AuCs (Pm-3m, cubic), uniaxial strain ∥ [111]: -2.25% | DFT (PBEsol) | electron band mass 0.19 m₀
Cl3CsCu (C222_1, orthorhombic) | PBE+D3(BJ) | theoretical bandgap energy 0.38 eV [lab value: Cl3CsCu (hexagonal, P6122): optical gap = 2.2 eV (film, 298 K, direct, UV-Vis Tauc plot)]
Nb3Rh (Pm-3n), -1.5% uniaxial strain along [110] | DFT (PBE) | mean density of states in a window of roughly ±0.2 eV centred on EF 0.771 states/eV per atom | E_strain 2.690 meV atom⁻¹ | uniaxial stress (tension positive) -3.076 GPa
YBaCuFeO5 (P4mm) | revPBE | mean density of states in a window of roughly ±0.2 eV centred on EF 0.236 states/eV per atom | degree of spin polarisation around EF -9.09 % | largest atomic spin magnetic moment 3.094 Bohr magnetons
AlGaNP (P3m1, trigonal), uniaxial strain ∥ [0001]: +3% | DFT (PBEsol) | frequency of the lowest Γ-point optical mode (negative values denote imaginary frequencies) 117.5 1/cm
hexagonal LaCl3 (P63/m), -2.4% biaxial strain in the (0001) plane, other dimensions held | DFT (PBE) (remark: without LO-TO splitting) | highest optical phonon frequency at Γ 254 1/cm [lab value: unstrained LaCl3 (P63/m): highest zone-centre phonon = 217 cm⁻¹ (Raman scattering)]
Hf2O8SiSn (I-4m2, tetragonal) | PBE0@PBE | theoretical bandgap energy 6.09 eV
CuO3Sr2 (Immm, orthorhombic), +1.5% biaxial strain parallel to (001) | AM05 | mean density of states in a window of roughly ±0.2 eV centred on EF 0.113 states/eV per atom